First-principles data

When Ca2Rh5AlP2 [P4/mbm] is calculated with r²SCAN, the Im ε_inter at ħω = 3 eV is 9.1 and the Im ε_inter at ħω = 5 eV is 7.5.
We ran r2SCAN + spin-orbit coupling on KCr(SO₄)₂ [P-3, No. 147] and found that its MCA constant is -0.011 MJ/m³, its magnetocrystalline anisotropy (MCA) is -0.011 meV per magnetic atom and its spin-only magnetisation is 0.22 T. Experimentally, it has a saturation moment per atom of 0.25 μB (powder, 1.8 K, magnetisation against field).